Simulation summary

According to PBEsol, C15 HfV2 (Fd-3m) has a local spin moment on V of 0.00 Bohr magnetons.
Measurements on Ti2O3 (R-3c) find a volume of 10.53 Å³/atom (diffraction). At the PBE0 level, corundum-type dititanium trioxide (#167) shows a cell volume per atom of 11 Å³/atom.
As measured, Zn2MoO7Te (P21) has a volume of 14.14 Å³/atom (293 K, diffraction). According to B3LYP, Zn$_2$MoO$_7$Te (#4) has a cell volume per atom of 15 Å³/atom.
In the lab, MoSi2 (I4/mmm) shows a volume of 13.42 Å³/atom (diffraction). At the r²SCANh level, C11b moly disilicide shows a cell volume per atom of 13 Å³/atom.
At the PBEsol level, α-strontium metasilicate (#15) shows a calculated smallest valence-to-conduction band separation at the same k-point of 4.72 eV.
When EuO (Fm-3m) is measured, the Debye temperature is 353 K. According to HSEsol, rocksalt europous oxide has a Θ$_D$ of 359 K.
In the lab, CuSCN (Pbca) shows a = 6.662, b = 10.994, c = 7.224 Å (diffraction, on the paper's own axes). According to PBE, CuSCN (Pbca) has a unit-cell parameter a of 6.710 Å, a unit-cell parameter b of 11.026 Å and a c-axis length of 7.270 Å.
In the lab, MnCo2Si (Fm-3m) shows a volume of 11.09 Å³/atom (diffraction). At the r²SCANh level, L21 MnCo$_2$Si shows a cell volume per atom of 11 Å³/atom.
At the PBE+D3 level, Cr$_5$Ge$_3$ (#140) shows a formation energy from the elements of 0.0 eV per atom.
According to HSE06+D3, bütschliite K$_2$CaC$_2$O$_6$ has a calculated smallest valence-to-conduction band separation at the same k-point of 6.41 eV.
Measurements on Be2C (Fm-3m) find a Young's modulus of 313.81 GPa (293 K) and a Poisson's ratio of 0.1 (ceramic, 298 K, hot pressed, 92% dense, 90-96% pure). At the r²SCAN+D3 level, Be$_2$C (diberyllium carbide) (#225) shows an isotropic modulus of rigidity of 253 GPa, an isotropic modulus of elasticity E of 544 GPa, a polycrystalline Poisson's ratio ν of 0.0733, a single-crystal elastic constant C11 of 621 GPa, a single-crystal elastic constant C12 of 8.1 GPa and a single-crystal elastic constant C13 of 8.1 GPa.
In experiments on BeAl2O4 (Pnma), the band gap is 9.0 eV (approximate value). According to HSE06, chrysoberyl (beryllium aluminium oxide) (at the r2SCAN geometry) has a calculated smallest valence-to-conduction band separation at the same k-point of 8.33 eV.